Calculations on Pb4 S5 Zn1 (I-4m2, #119) with PBE0 yield a theoretical VBM–CBM gap of 1.64 eV.
Calculations on As1 K2 Na1 (F-43m, #216) with HSE06 yield a theoretical VBM–CBM gap of 1.17 eV.
Calculations on Mg5 S2 Te3 (I-4m2, #119) with PBEsol yield a theoretical VBM–CBM gap of 2.23 eV.
Calculations on O12 W1 Y6 (R-3, #148) with HSE06 yield a theoretical VBM–CBM gap of 4.70 eV.
Calculations on hexagonal zinc telluride (P63mc, #186) (-2.4% biaxial strain in the (10-10) plane) with vdW-DF3-opt1 yield a theoretical VBM–CBM gap of 1.22 eV. Measurements on ZnTe (P63mc) find a band gap of 2.3 eV (nanostructure, micro-photoluminescence of single nanowires at room temperature).
With HISS, we obtain for Bi1 H4 Mo1 Sr4 (Cmmm, #65) a theoretical VBM–CBM gap of 0.00 eV.
With HSE06, we obtain for Na2Li2PtO4 (C2/m) a theoretical VBM–CBM gap of 3.31 eV.
Calculations on Na2MnSnS4 (I-4) with GW (G₀W₀@r²SCAN) yield a theoretical VBM–CBM gap of 2.77 eV. As measured, NaSn0.5Mn0.5S2 (alloy, trigonal, R-3m) has a band gap of 0.7 eV.
Calculations on S1 Te1 Zn2 (R3m, #160) with HISS+SOC yield a theoretical VBM–CBM gap of 1.26 eV. When ZnS0.5Te0.5 (alloy) is measured, the band gap is 2.36 eV.
Calculations on chalcopyrite silver gallium sulfide with HSE12s yield a theoretical VBM–CBM gap of 2.43 eV. In the lab, it shows a band gap of 2.7 eV (chalcopyrite, 298 K).
Calculations on Hf1 Sc2 Zn1 (P4/mmm, #123) (on the lattice of MgSc2Hf) with HSE06 yield a theoretical VBM–CBM gap of 0.00 eV.
Calculations on NbPtAl (F-43m) with HSE06 (remark: doubtful) yield a theoretical VBM–CBM gap of 0.69 eV.
With DD-RSH-CAM, we obtain for Mg1 N2 Ti1 (R-3m, #166) a theoretical VBM–CBM gap of 1.53 eV.
Calculations on Mg2HgO3 (R-3m) with HSE06 yield a theoretical VBM–CBM gap of 2.91 eV.
With HSE06, we obtain for La2 Mg1 Sr1 (Pmm2, #25) (on the lattice of CaMgLa2) a theoretical VBM–CBM gap of 0.00 eV.
Calculations on L12-ordered Fe3Pt (-1.2% biaxial strain in the (110) plane) with LDA yield a theoretical VBM–CBM gap of 0.00 eV.
Calculations on Ag1 Ga2 Na1 S4 (I-4, #82) with DD-RSH-CAM yield a theoretical VBM–CBM gap of 3.61 eV.
Calculations on tetragonal yttrium dicarbide (I4/mmm, #139) (-2% uniaxial strain along [110]) with MS2 yield a theoretical VBM–CBM gap of 0.00 eV. In the lab, unstrained YC2 (I4/mmm) shows a band gap of 0 eV (a metal, no gap).
Calculations on Ca1 Mg1 Se2 (R3m, #160) with HSE06 yield a theoretical VBM–CBM gap of 3.07 eV.
Calculations on In2 La1 Ni4 Sc1 (P-6m2, #187) with HSE06 yield a theoretical VBM–CBM gap of 0.00 eV.
Calculations on BaO (barium oxide) (P63/mmc, #194) (started as wurtzite) with HSE06 yield a theoretical VBM–CBM gap of 3.40 eV. In the lab, BaO (Fm-3m) shows a band gap of 4.2 eV (single crystal).
Calculations on C1 Mn2 (P-3m1, #164) with HSE06 yield a theoretical VBM–CBM gap of 0.00 eV.
Calculations on N2 O1 V6 (P-31m, #162) with rMS-RPBEl yield a theoretical VBM–CBM gap of 0.00 eV.
Calculations on Al3 As8 Ga5 (P3m1, #156) with r2SCAN yield a theoretical VBM–CBM gap of 1.23 eV.